Simulation summary

Compound  Symmetry  Method  Remark  Cell volume per atom [A^3/atom]  lab value
cubic Laves phase SmRh₂  -  RPBE  -  18.8  volume 17.61 Å³/atom (diffraction)
europium diselenide  #140  vdW-DF2  -  28.7  -
Pb₇Bi₄Se₁₃  #12  PBEsol  -  28.6  volume 28.80 Å³/atom (300 K, diffraction)
lithium tungsten oxide  #148  r²SCAN  -  13.5  volume 13.61 Å³/atom (diffraction)
α-tantalum hemicarbide  #164  r2SCANh  -  13.7  volume 13.77 Å³/atom (293 K, diffraction)
Cu3Au-type PtCu₃  -  r2SCAN0  -  12.5  -
CuSO4·5H2O  P-1  r2SCAN0  -  8.4  volume 8.54 Å³/atom (100 K, diffraction)
Ag₂In₂GeSe₆  #9  PBEsol  -  25.6  volume 25.76 Å³/atom (diffraction)
β-potassium hexafluoroaluminate  -  BLYP  -  16.4  -
Zn₂Mo₃O₈  #186  BEEF-vdW  -  11.4  volume 11.06 Å³/atom (293 K, diffraction)
Ag₂MoI₄O₁₄  #15  PBE  -  15.7  volume 14.80 Å³/atom (293 K, diffraction)
MnIrSn  #216  B3LYP  -  20.3  volume 19.69 Å³/atom (diffraction)
KCu₃S₂  #12  PBE  -  18.4  volume 18.23 Å³/atom (diffraction)
LaAgSb₂  #129  LAK  -  28.6  -
Na₂ZnGe₂S₆  #9  PBE  it relaxed far from the starting structure  24.6  volume 22.68 Å³/atom (293 K, diffraction)
half-Heusler TiNiSb  -  optB88-vdW  -  17.5  volume 16.92 Å³/atom (diffraction)